Calculated properties

HSE06 predicts that ScGeSbSe$_4$ (No. 160) (remark: doubtful: it includes the strain energy of another functional's geometry) has a formation energy of -0.80 eV/atom.

OFR2 gives HfRhNiCu (No. 47) a formation energy of -0.56 eV/atom.

vdW-DF-C09 gives Ni$_6$SiAs (No. 123) (remark: doubtful: it includes the strain energy of another functional's geometry) a formation energy of -0.32 eV/atom.

vdW-DF2 gives BaZrAs2O8 (C2/m) a formation energy of -2.40 eV/atom.

PET-OMAD-S (machine-learned potential) predicts that Pb$_3$ZnSeTe$_3$ (No. 38) has a formation energy of -0.34 eV/atom.

rVV10 gives ordered CdS$_{0.25}$Se$_{0.25}$Te$_{0.5}$ (No. 25) a formation energy of -0.37 eV/atom.

HSE06 predicts that Sc$_2$CdGa$_3$ (No. 156) has a formation energy of -0.52 eV/atom.

RPA@r2SCAN gives ScNi$_4$Al (No. 65) a formation energy of -0.45 eV/atom.

MACE-MPA-0 (machine-learned potential) gives GeN$_3$Cl (No. 11) (remark: doubtful: it relaxed to a cell whose proportions differ from the given one's by over 8%) a formation energy of 0.10 eV/atom.

HSE06 gives ordered Sn$_{0.125}$Si$_{0.375}$Ge$_{0.5}$ (No. 160) a formation energy of 0.07 eV/atom.

LDA gives Y$_2$Ir$_2$Ag (No. 71) (remark: doubtful: it includes the strain energy of another functional's geometry) a formation energy of -0.59 eV/atom.

PET-OMAD-S (machine-learned potential) gives HfZr4Ag (P4/mmm) a formation energy of -0.03 eV/atom.

SCAN predicts that Zr$_2$Mo$_2$CN$_3$ (No. 65) (remark: doubtful: it includes the strain energy of another functional's geometry) has a formation energy of -0.91 eV/atom.

HSE06 predicts that TiRuAl (No. 189) has a formation energy of -0.69 eV/atom.

rev-vdW-DF2 predicts that Cu$_2$CdSiS$_2$Te$_2$ (No. 5) (remark: doubtful: it includes the strain energy of another functional's geometry) has a formation energy of -0.32 eV/atom.

rSCAN predicts that ordered PtS$_{0.5}$Se$_{0.5}$ (No. 115) (remark: doubtful: it includes the strain energy of another functional's geometry) has a formation energy of -0.45 eV/atom.

AM05 predicts that GaB2NSb2 (P3m1) has a formation energy of 0.12 eV/atom.

r2SCAN+rVV10 gives ordered Cs$_{0.5}$Rb$_{0.5}$InBr$_3$ (No. 8) (remark: doubtful: it includes the strain energy of another functional's geometry) a formation energy of -1.55 eV/atom.

PET-OMat-S (machine-learned potential) predicts that CsSnS$_3$ (No. 2) has a formation energy of -0.73 eV/atom.

PBEsol predicts that Ca$_3$PN$_3$ (No. 123) has a formation energy of -0.80 eV/atom.

PBEsol gives Cd$_2$SiO$_4$ (No. 12) a formation energy of -1.65 eV/atom.

BLYP predicts that CaAg$_2$La (No. 225) has a formation energy of -0.44 eV/atom.

PET-OMat-S (machine-learned potential) predicts that c-BP has a formation energy of -0.42 eV/atom. As measured, BP (F-43m) has a formation enthalpy of -115 kJ/mol, or -0.598 eV per atom (give or take 0.024, from β-rhombohedral boron and white phosphorus, at 298 K, by fluorine combustion calorimetry).

SCAN predicts that ordered Ga$_{0.2}$Al$_{0.8}$As (No. 119) (remark: doubtful: it includes the strain energy of another functional's geometry) has a formation energy of -0.56 eV/atom.

PBEsol predicts that ordered Cs$_{0.5}$Rb$_{0.5}$CdP (No. 164) has a formation energy of -0.33 eV/atom.

PET-MAD-S 1.6 (machine-learned potential) predicts that Mg3Pd3Zn2 (Immm) has a formation energy of -0.58 eV/atom.

r2SCAN predicts that La2PdTe (R-3m) has a formation energy of -1.27 eV/atom.

HSE06 gives HgSn3Te3Se (Amm2) a formation energy of -0.26 eV/atom.

rVV10 gives ordered SnS$_{1.5}$Te$_{0.5}$ (No. 31) a formation energy of -0.35 eV/atom.

LDA gives ordered GaAs$_{0.8}$Sb$_{0.2}$ (No. 44) (remark: doubtful: it includes the strain energy of another functional's geometry) a formation energy of -0.27 eV/atom.

PBEsol predicts that IrAgSn$_4$ (No. 123) has a formation energy of -0.14 eV/atom.

PET-MAD-S 1.6+D3(BJ) (machine-learned potential) predicts that PN2F5 (P1) has a formation energy of -2.11 eV/atom.